Calculated properties

InSbO3, sheet
functional: PBEsol
lattice parameter a: 5.398 Å
thickness excluding van der Waals radii: 4.180 Å

Au2Zn3Sn2 (P63/mmc)
functional: r2SCAN
lattice parameter a: 4.495 Å
c: 15.79 Å

Ca2Pd6Sb3 (P31m), Bi substituting for Sb, 1 in 9
functional: r2SCAN
lattice parameter a: 7.693 Å
c: 4.529 Å
average distance from the impurity site to the 5 nearest atoms: 2.699 Å
change in average atomic volume: 0.607 %

tetragonal TiNb2Sn (P42/mmc), point defect Zr_Nb, sublattice concentration 1/16
functional: r2SCAN
lattice parameter a: 5.256 Å
c: 5.375 Å
average distance from the impurity site to the 14 nearest atoms: 3.122 Å
change in average atomic volume: 0.848 %

monoclinic K2TeBr6 (P21/c), point defect I_Br (site 2 of 3), sublattice concentration 1/24
functional: HSE06
lattice parameter a: 7.645 Å
b-axis lattice constant: 8.128 Å
c: 13.09 Å
mean distance between the dopant and the closest atom: 2.907 Å
change in average atomic volume: 1.180 %

LaAuO (R-3m)
functional: HSE06
lattice parameter a: 4.067 Å
c: 26.90 Å
volumetric mass density: 9.099 g/cm3
⟨dNN⟩: 2.533 Å
shortest interatomic distance d_min: 2.394 Å

hexagonal WAl5 (P6322), point defect Cr_W, sublattice concentration 1/6
functional: r2SCAN
lattice parameter a: 4.855 Å
c: 8.812 Å
average distance from the impurity site to the 12 nearest atoms: 2.740 Å
change in average atomic volume: -0.785 %

MgTiNi2Sb2 (I-42d), Co substituting for Ni, 1 in 8
functional: r2SCAN
lattice parameter a: 5.958 Å
c: 11.90 Å
average distance from the impurity site to the 8 nearest atoms: 2.560 Å
change in average atomic volume: -0.094 %

tetragonal GeSe2 (I-42d), point defect Pt_Ge, sublattice concentration 1/16
functional: HSE06
lattice parameter a: 6.069 Å
c: 9.328 Å
average distance from the impurity site to the 4 nearest atoms: 2.397 Å
change in average atomic volume: -0.151 %

tetragonal ZrIrGa5 (P4/mmm), point defect Ge_Ga (12-fold site), sublattice concentration 1/20
functional: r2SCAN
lattice parameter a: 4.230 Å
c: 6.685 Å
average distance from the impurity site to the 12 nearest atoms: 2.941 Å
change in average atomic volume: 0.169 %

Sn4As3S (Cmmm)
functional: r2SCAN
lattice parameter a: 8.122 Å
b-axis lattice constant: 11.58 Å
c: 4.055 Å

keatite (SiO2) (P43212)
functional: r2SCAN
lattice parameter a: 7.517 Å
c: 8.855 Å
measured: a = 7.456, c = 8.604 Å (keatite, tetragonal)

C15 PuRh2, point defect Pd_Rh, sublattice concentration 1/16
functional: PBEsol
lattice parameter a: 7.420 Å
average distance from the impurity site to the 6 nearest atoms: 2.636 Å
change in average atomic volume: 0.381 %

MgPt7Ge2Bi2 (Fmmm)
functional: r2SCAN
lattice parameter a: 5.593 Å
b-axis lattice constant: 5.595 Å
c: 30.19 Å

Y4GaAsS2 (P2/m), Cl substituting for S (site 2 of 2), 1 in 8
functional: r2SCAN
lattice parameter a: 7.039 Å
b-axis lattice constant: 3.983 Å
c: 7.080 Å
average distance from the impurity site to the 6 nearest atoms: 2.961 Å
change in average atomic volume: 0.574 %

tetragonal Fe2Co3Ni3 (P-4m2), point defect Mn_Fe (next to 8 Co and 4 Ni), sublattice concentration 1/8
functional: PBEsol
lattice parameter a: 3.507 Å
c: 6.896 Å
average distance from the impurity site to the 12 nearest atoms: 2.476 Å
change in average atomic volume: 0.182 %

orthorhombic BaP10 (Cmc21), point defect Na_Ba, sublattice concentration 1/6
functional: r2SCAN
lattice parameter a: 6.491 Å
b-axis lattice constant: 12.83 Å
c: 12.12 Å
average distance from the impurity site to the 12 nearest atoms: 3.572 Å
change in average atomic volume: -0.210 %

BaHOCl (Pnma)
functional: r2SCAN
remark: doubtful: this method may have relaxed the cell to another structure than the given one
lattice parameter a: 7.386 Å
b-axis lattice constant: 4.743 Å
c: 8.251 Å
volumetric mass density: 4.361 g/cm3
⟨dNN⟩: 1.727 Å
measured: a = 7.381, b = 4.476 Å (295 K, neutron powder diffraction, on the paper's own axes)

tetragonal SrMg2InGe (I4mm), point defect Pb_Mg, sublattice concentration 1/10
functional: r2SCAN
lattice parameter a: 4.611 Å
c: 12.21 Å
average distance from the impurity site to the 8 nearest atoms: 3.144 Å
change in average atomic volume: 1.736 %

Hf2Sn3S9Se (Cm)
functional: r2SCAN+D3(BJ)
lattice parameter a: 13.51 Å
b-axis lattice constant: 3.655 Å
c: 14.06 Å
volumetric mass density: 5.174 g/cm3
⟨dNN⟩: 2.557 Å
β (conventional cell): 92.45 degrees

orthorhombic Na4Ag2PSb (Amm2)
functional: r2SCAN
lattice parameter a: 5.643 Å
b-axis lattice constant: 8.954 Å
c: 7.567 Å

PtMn (P4/mmm)
functional: PBEsol
lattice parameter a: 2.746 Å
c: 3.689 Å
measured: a = 2.726, c = 3.712 Å (diffraction)

tetragonal MnNi6Zn (P4/mmm)
functional: PBEsol
lattice parameter a: 4.973 Å
c: 3.493 Å

hexagonal Zr3Rh2AuAl3 (P-62m)
functional: r2SCAN
lattice parameter a: 7.265 Å
c: 3.477 Å